DFT results

Compound	Space group	System	Theory	Remark	Highest phonon wavenumber at q = 0 (without LO–TO splitting) [cm-1]	experiment
Ti2Ru3Al	P4/mmm	(001) in-plane biaxial strain of +1.2%	SevenNet-l3i5 (machine-learned potential)	without LO-TO splitting	393	-
Ga2Al3PSb4	R3m	-	DFT-r2SCAN	without LO-TO splitting	419	-
ZrTaFeAl3	R3m	-	DFT-r2SCAN	without LO-TO splitting	520	-
CuPt-ordered InAs0.5Sb0.5	-	-	DFT-PBEsol	without LO-TO splitting	203	-
Ca2RhCuGa	Imm2	at a pressure of 2 GPa	DFT-r2SCAN	without LO-TO splitting	239	-
CaAg2In	Fm-3m	-	DFT-r2SCAN	without LO-TO splitting	197	-
BaSrLi	I4mm	-	DFT-HSE06	without LO-TO splitting	215	-
Heusler Co2MnGa	Fm-3m	uniaxial ε_[110] = +1.6%, ε⊥ = 0	MACE-MPA-0 (machine-learned potential)	without LO-TO splitting	221	Co2MnGa (Fm-3m): highest zone-centre phonon = 260 cm⁻¹ (film, room-temperature infrared reflectance and transmittance)
HfTi5Mo2Ga4	C2/m	+2.4% (001) biaxial strain, out-of-plane dimension fixed	DFT-r2SCAN	without LO-TO splitting	282	-
TaSi	Pnma	+0.5% uniaxial strain along [001]	SevenNet-0 (machine-learned potential)	without LO-TO splitting	381	-
Na3Sr3AsSb2	P-62m	at a pressure of 6 GPa	DFT-HSE06	without LO-TO splitting	241	-
LiCu2SbS4	I-42m	in the LiCu2BiS4 lattice	DFT-HSE06	without LO-TO splitting	351	-